Computed values

HSE06@PBE run on orthorhombic GaAl₂PAs₂ [Imm2, No. 44] finished: theoretical smallest direct gap = 2.310 eV
DFT-PBEsol run on SrTiO3 [P63/mmc], neutral Ti vacancy (site 1 of 2), 30-atom cell (remark: doubtful) finished: total magnetization of the cell = 3.996 Bohr magnetons
DFT-PBEsol run on trigonal PbAl₂HfO₆ [P-3m1, No. 164], (11-20) surface, film thickness 7.0 Å finished: theoretical electronic band gap = 1.75 eV
PBE0@PBE run on AlGa2P3 [Cmc21], (100) surface, 5.8 Å film finished: VBM depth below vacuum = 6.50 eV
DFT-PBE run on ZrTiSi4 [C2/m], (110) surface, 3.5 Å film finished: vacuum work function = 3.25 eV
DFT-PBEsol run on Li2CdGeS4 [Pmn21] finished: average volume per atom = 20.9 Å³/atom; vs lab value: volume = 21.10 Å³/atom (296 K, diffraction)
r2SCAN+rVV10 run on SnSSe [P1], Ga substituting for Sn (next to 5 S and 1 Se), 1 in 8 finished: theoretical largest energy gap near the Fermi level = 0.735 eV, theoretical HOMO-LUMO gap = 0.000 eV; vs lab value: SnSSe (alloy, P-3m1): band gap = 1.59 eV (nanostructure, diffuse reflectance)
DFT-PBEsol run on orthorhombic Sr₂AlGaGe₂ [Pmm2, No. 25] finished: average volume per atom = 24.5 Å³/atom
HSE06@PBE run on orthorhombic Li₂SiO₃ [Cmc2₁, No. 36], (110) surface, film thickness 4.6 Å finished: electron affinity χ = 2.02 eV
r2SCAN+rVV10 run on InSb finished: average volume per atom = 34.8 Å³/atom; vs lab value: volume = 34.12 Å³/atom (diffraction)
rSCAN run on Ge [Ia-3] finished: density of states within about 0.4 eV of the Fermi energy = 0.145 states/eV per atom
r2SCAN+D3(BJ) run on monoclinic W₂SSe₂Te [Cm, No. 8] finished: average volume per atom = 21.2 Å³/atom
DFT-PBEsol run on orthorhombic Ag₃Cu₃Sn₂ [Pmm2, No. 25], substitutional In on the Sn site (InSn) (site 1 of 2), doped with 12.5% indium finished: a = 4.476 Å, length of lattice vector b = 5.785 Å, lattice parameter c = 4.975 Å, mean dopant-site bond length (CN = 12) = 2.876 Å, change in average atomic volume = -0.214 %
DFT-PBE run on L10 CoPt [P4/mmm, No. 123], (110) surface, film thickness 7.5 Å finished: density of states within about 0.2 eV of the Fermi energy = 1.465 states/eV per atom, spin polarization near E_F = -64.27 %, largest on-site spin moment = 2.016 Bohr magnetons
PET-OMat-S (machine-learned potential) run on orthorhombic FeB [Pnma, No. 62] finished: average volume per atom = 8.0 Å³/atom; vs lab value: volume = 8.23 Å³/atom (300 K, diffraction)
PBE+D3(BJ) run on trigonal Mo₂SSe₂Te [P3m1, No. 156], substitutional As on the S site (AsS), 1/4 substitution finished: a = 3.314 Å, lattice parameter c = 12.69 Å, mean dopant-site bond length (CN = 3) = 2.521 Å, change in average atomic volume = 0.154 %
vdW-DF-C09 run on W2MoSi6 [C222], (001) surface, 19.8 Å film (remark: doubtful: it includes the strain energy of another functional's geometry) finished: specific surface energy = 2.51 J m-2
DFT-r2SCAN run on monoclinic ordered AlP₀.₅As₀.₅ [Cm, No. 8], neutral vacancy on the P sublattice (VP) (site 3 of 3), supercell size: 36 atoms finished: mean radial shift ⟨Δr⟩ of the defect's first neighbours (negative if inward) = -0.185 Å, maximum change in position of a host atom = 0.354 Å
DFT-PBE run on Ga4Te2SeS [Pm], sheet, 1 layer (remark: doubtful) finished: VBM depth below vacuum = 5.54 eV
rev-vdW-DF2 run on trigonal MoSeTe [P3m1, No. 156], substitutional Nb on the Mo site (NbMo) (site 2 of 4), doped with 25% niobium finished: theoretical HOMO-LUMO gap = 0.000 eV
PET-OMAD-S (machine-learned potential) run on rhombohedral NbSiC₂ [R3m, No. 160] finished: elastic constant C44 = 45.98 GPa, ν_H = 0.328, longitudinal acoustic velocity (polycrystalline average) = 7.766 km s⁻¹, transverse elastic wave velocity in the polycrystal = 3.932 km s⁻¹, elastic Debye temperature θ_D = 570.6 K
DFT-PBEsol run on TiPdGe [P-62m], (10-10) surface, 13.2 Å film finished: vacuum work function = 4.41 eV
DFT-PBE run on Y2O3 [Pccn], (010) surface, 18.2 Å film (remark: doubtful: it includes the strain energy of another functional's geometry) finished: specific surface energy = 0.50 J m-2; vs lab value: Y2O3 (cubic, Ia-3): mean surface energy = 1.66 J/m² (surface enthalpy)
DFT-r2SCAN run on monoclinic Pt₂NiCd [C2/m, No. 12], (010) surface, film thickness 8.3 Å (remark: doubtful: it includes the strain energy of another functional's geometry) finished: specific surface energy = 1.75 J m-2
PET-OMat-S (machine-learned potential) run on trigonal Ti₂ZrCN₂ [P3m1, No. 156] (remark: without LO-TO splitting) finished: top zone-centre optical mode = 621 1/cm
PBE+D3(BJ) run on trigonal ordered GaTe₀.₅Se₀.₅ [P3m1, No. 156] finished: a = 3.946 Å, lattice parameter c = 16.16 Å
DFT-PBEsol run on Ga2AlAs3 [P3m1] finished: heat of formation = -0.35 eV atom⁻¹
DFT-r2SCAN run on hexagonal CaCuP [P6₃/mmc, No. 194], (11-20) surface, film thickness 8.0 Å finished: specific surface energy = 1.20 J m-2
DFT-PBE run on tetragonal InBi [P4/nmm, No. 129], (100) surface, film thickness 12.4 Å finished: density of states within about 0.2 eV of the Fermi energy = 0.569 states/eV per atom
DFT-PBEsol run on InGaNAs [P3m1] finished: density of states within about 0.4 eV of the Fermi energy = 0.090 states/eV per atom
optB88-vdW run on 1T-TaSe₂, substitutional In on the Ta site (InTa), 1-in-9 doping, with -3% equibiaxial strain parallel to (0001) (remark: doubtful: it includes the strain energy of another functional's geometry) finished: substitution energy = 3.22 eV
DFT (LDA) run on HfW3Al2C2 [P3m1], Hg substituting for Al (next to 6 Al and 6 W), 1 in 8 finished: a = 3.044 Å, lattice parameter c = 13.65 Å, mean dopant-site bond length (CN = 12) = 2.937 Å, change in average atomic volume = 1.253 %